First-principles data

Crystal  Space group  Theory  Cell volume per atom [Å3/atom]  lab value
Cu3Au-type ZnPt3  -  DFT-HSE06  14.7  volume = 14.75 Å³/atom (diffraction)
Sn4S5  No. 87  HSEsol  23.6  -
Li4ZnAs2  No. 166  DFT-r2SCAN  19.7  -
Sc3Zn2Al  No. 164  DFT-PBEsol  18.3  -